Computed values

- tetragonal ThOSe (P4/nmm): hybrid DFT (HSE06) calculated bandgap energy 1.6 eV; vs lab value: band gap = 1.65 eV (single crystal, single-crystal optical absorption)
- monoclinic Ta2Zn3O8 (C2/c): DD-r²SCANH with spin-orbit coupling calculated bandgap energy 6.5 eV; vs lab value: band gap = 4.5 eV (powder, UV-Vis diffuse reflectance)
- YRuGa2 (Pnma): DFT (PBEsol) calculated bandgap energy 0.0 eV
- orthorhombic Lu3S4 (Cmmm): DFT (r2SCAN) calculated bandgap energy 0.0 eV
- tetragonal Al3CuAs2Te2 (P-4m2): hybrid DFT (HSE06) calculated bandgap energy 1.6 eV
- monoclinic Sn2Zn2As3P (C2): G0W0 with spin-orbit coupling calculated bandgap energy 0.9 eV
- trigonal Hf3NaTe6 (P-3m1): optB86b-vdW calculated bandgap energy 0.0 eV
- rhombohedral In2HgTe2 (R-3m): G0W0 with spin-orbit coupling calculated bandgap energy 0.8 eV
- orthorhombic InZnON (Pca21): G0W0 with spin-orbit coupling calculated bandgap energy 1.3 eV
- monoclinic MnLaSrSbO6 (Pc): hybrid DFT (HSE06) calculated bandgap energy 3.2 eV
- trigonal Ge2Sb2Se5 (P-3m1): r²SCAN+D4 calculated bandgap energy 0.4 eV
- orthorhombic MoRbSbO6 (Ima2): hybrid DFT (HSE06) calculated bandgap energy 3.9 eV
- DyAgTe2 (P-421m): DFT (r2SCAN) (remark: 4f levels left out) calculated bandgap energy 1.1 eV
- tetragonal ordered Mg0.25Zn0.75Se (I-42m): DD-r²SCANH with spin-orbit coupling calculated bandgap energy 3.1 eV
- monoclinic TaFeSr2O6 (P21/c): hybrid DFT (HSE06) calculated bandgap energy 3.6 eV; vs lab value: TaFeSr2O6 (alloy, Pnma): band gap = 2.08 eV (nanostructure, diffuse reflectance)
- orthorhombic Y5Si4 (Cmce): DFT (r2SCAN) calculated bandgap energy 0.0 eV